First-principles data

| crystal | space group | case | theory | result | experiment |
|---|---|---|---|---|---|
| N2 O1 Ta1 Y1 | P4mm | under 10 GPa | PBEsol | theoretical band gap 0.72 eV | N2 O1 Ta1 Y1 (alloy, Pnma) at ambient pressure: band gap 2.1 eV (diffuse reflectance) |
| Ag3AsO4 | P-43n | at 6 GPa | PBEsol | density of states within about 0.4 eV of the Fermi level 0.306 states/eV per atom | - |
| intermetallic TaTiCo4Al2 | P4/mmm | - | OFR2 | net magnetic moment 0.38 μB per atom | - |
| Ba1 Ca2 Cd1 In1 Zn2 | R3m | - | r²SCAN | elastic constant C33 32.74 GPa; elastic constant C44 15.92 GPa; Poisson's ratio (Hill average) 0.274; longitudinal speed of sound in a polycrystal 3.354 km/s; transverse speed of sound in a polycrystal 1.870 km/s; elastic Debye temperature 199.6 K | - |
| As1 Cl1 Te1 | P3m1 | - | MACE-MPA-0+D3(BJ) (machine-learned potential) | elastic constant C44 7.13 GPa; Poisson's ratio (Hill average) 0.284 | - |
| intermetallic Zn7Al | Fm-3m | - | r²SCAN | density of states within about 0.2 eV of the Fermi level 0.260 states/eV per atom | - |
| Sr2HfNiO6 (strontium hafnium nickel oxide) | P4/mmm | under biaxial strain of -0.75% in the (110) plane | r²SCAN | strain normal to the (110) plane 0.553 % | - |
| C5 Si4 W1 | P3m1 | - | HSE06 | density of states within about 0.2 eV of the Fermi level 0.114 states/eV per atom | - |
| Ir3NiCu2 | P4mm | - | SevenNet-l3i5 (machine-learned potential) | volume 13.3 Å³ per atom | - |
| intermetallic FePd6Cu | P4/mmm | - | PBEsol | density of states within about 0.2 eV of the Fermi level 1.028 states/eV per atom; spin polarisation near the Fermi level -20.77 %; largest spin moment on one atom 3.205 μB; magnetocrystalline anisotropy (positive for an easy axis) -0.009 meV/atom; magnetocrystalline anisotropy per volume (positive for an easy axis) -0.102 MJ/m³; orbital moment of the most magnetic element 0.071 μB | - |
| Au2Ag4Sn3 | P-1 | - | PBEsol | density of states within about 0.2 eV of the Fermi level 0.331 states/eV per atom | - |
| PtCu15 | P-6m2 | - | SevenNet-0 (machine-learned potential) | volume 12.1 Å³ per atom | - |